## marcasite-type FeSe2
PBEsol results
mean atomic volume: 15.9 A^3/atom
measured: volume = 16.61 Å³/atom (diffraction)

## cubic BiK3 (Fm-3m), at 1.5 GPa
r2SCAN results
mean atomic volume: 36.4 A^3/atom
measured: BiK3 (P63/mmc) at ambient pressure: volume = 45.17 Å³/atom (diffraction)

## CaAs2O6 (P-31m), on the lattice of CaSb2O6
PBEsol results
calculated smallest valence-to-conduction band gap at the same k-point: 1.686 eV

## rock-salt BaS (Fm-3m), +2% biaxial strain in the (001) plane
PBEsol results
Poisson's ratio (Voigt–Reuss–Hill average): 0.240
polycrystalline longitudinal sound velocity: 4.135 km/s
vt (polycrystal): 2.417 km/s
Debye temperature from elastic constants: 248.9 K

## rock-salt CaS (Fm-3m)
GW (G0W0 from PBE) results
calculated smallest valence-to-conduction band gap at the same k-point: 4.976 eV
measured: smallest direct gap = 5.34 eV (NaCl type, single crystal, 2 K, direct gap at X point)

## fcc Al
RPBE results
electronic DOS in a window of about ±0.2 eV centered on the Fermi energy: 0.413 states/eV per atom
average band velocity magnitude at EF: 14.38 10⁵ m/s
polarization-averaged intraband plasma energy: 12.48 eV
orientationally averaged ρλ figure of merit: 5.008 10⁻¹⁶ Ω m²
measured: plasma energy = 14.8 eV, product of resistivity and mean free path = 7.6 10⁻¹⁶ Ω m² (single crystal, by Fuchs' model, residual resistivity against thickness)

## tetragonal YPO4, on the lattice of LuPO4
PBE results
calculated smallest valence-to-conduction band gap at the same k-point: 6.278 eV
measured: unstrained YPO4 (I41/amd): optical gap = 8.55 eV (powder, 7 K, exciton peak in VUV luminescence excitation spectrum)

## fcc Ti, +0.8% biaxial strain in the (111) plane
MEAM (force field) results
mean atomic volume: 17.8 A^3/atom
measured: unstrained Ti (P63/mmc): volume = 17.66 Å³/atom (diffraction)